CsPd₃PbTe₂ (R3̄m); r2SCAN meta-GGA; density: 6.61 g/cm³; energy above competing phases: 93 meV/atom; cohesive energy: 3.42 eV/atom; states at Fermi level: 0.41 per eV per atom
SrAgBi (P6₃/mmc); r2SCAN+rVV10; volume: 29.5 Å³/atom [experimental value: volume = 29.10 Å³/atom (diffraction)]
CrAsTe (Pmn2₁); r2SCAN+rVV10; volume: 22.0 Å³/atom
Na₂Be₃O₄ (C2); r2SCAN meta-GGA; formation energy: -2.43 eV/atom
AcPt₂ (Fd3̄m); r2SCAN meta-GGA; formation energy: -1.08 eV/atom
SmPtSn (Pnma); PBEsol, harmonic; top of the phonon spectrum by PBEsol: 190 cm⁻¹; most imaginary phonon (negative, or 0 if there is none) by PBEsol: 0 cm⁻¹; lowest optical phonon at Γ (negative if imaginary) by PBEsol: 57 cm⁻¹; mean frequency of Sn's vibrations by PBEsol: 139 cm⁻¹; root-mean-square displacement of Sn along one axis at 298 K by PBEsol: 0.082 Å; root-mean-square displacement of Sn along one axis at 0 K by PBEsol: 0.0355 Å
Ca(ClO₂)₂ (Ccce); r2SCAN meta-GGA; volume: 14.7 Å³/atom [experimental value: volume = 14.84 Å³/atom (293 K, diffraction)]
hafnon (HfSiO₄); HSE06 hybrid DFT; calculated least direct gap: 7.66 eV
Ba3NbSb3O (Pnma); r2SCAN+rVV10; volume: 36.1 Å³/atom
La₃Cu₃Sb₄ (I4̄3d); a learned potential, Reuss's bound at 300 K, on a structure that the potential relaxed and DFT didn't; Reuss bulk modulus at 300 K by a learned potential: 77.2 GPa
Ca₃MgHg₄ (Im3̄m); r2SCAN meta-GGA; magnetic moment: 0.00 μB/atom
SiSeS (I2₁2₁2₁); r2SCAN meta-GGA; volume: 24.4 Å³/atom
ThSe₂ (Pnma); an independent-particle absorption spectrum (r2SCAN+rVV10, shifted to HSE06's gap); photon energy at which absorption reaches 1 per μm: 2.13 eV; electronic permittivity by independent particles: 9.52; spread of the onset of absorption between polarisations: 0.26 eV; calculated height of the onset of absorption above the band gap: 0.90 eV
AlGeP (Imm2); HSE06 hybrid DFT; calculated least direct gap: 1.81 eV; density: 3.37 g/cm³; energy above competing phases: 121 meV/atom
NbBr₂F₂ (Cmmm); rev-vdW-DF2; calculated least direct gap: 0.37 eV
KRh2P2 (I4/mmm); r2SCAN meta-GGA; width of the hyperbolic range of photon energy: 0.29 eV; chroma C*: 11; lightness L*: 66; redness a*: 1; yellowness b*: -11; least plasma energy over polarisations: 1.01 eV
WOCl₃ (Imm2); r2SCAN meta-GGA; electronic permittivity: 4.87
K₂TiOF₄ (P4mm); r2SCAN+rVV10, at 0 K, by one route; spontaneous polarisation: 14.7 μC/cm²
Ag₃HgAsO₄ (P1); r2SCAN meta-GGA; magnetic moment: 0.00 μB/atom
BaPbTi₂O₆ (I4mm); r2SCAN meta-GGA; density: 6.84 g/cm³; energy above competing phases: 5 meV/atom; cohesive energy: 6.10 eV/atom
HgReO4 (P21/c); G0W0 with spin-orbit coupling; calculated band gap: 4.54 eV
CsVTeO₆ (C2); HSE06 hybrid DFT (remark: without LO-TO splitting); highest zone-center phonon: 1017 cm-1
RbInBr₃ (R3̄); r2SCAN+rVV10; formation energy: -1.36 eV/atom
LiMgGa₂ (I4/mmm), wavelength: 207, thickness: 10; r2SCAN meta-GGA; least plasma energy over polarisations: 7.99 eV; ratio of the second-greatest to the greatest of the three principal plasma energies: 1; reflectance at 207 nm: 75 %; plasmonic quality −ε1/ε2 at 207 nm: 2.43; lightness L*: 89; redness a*: 6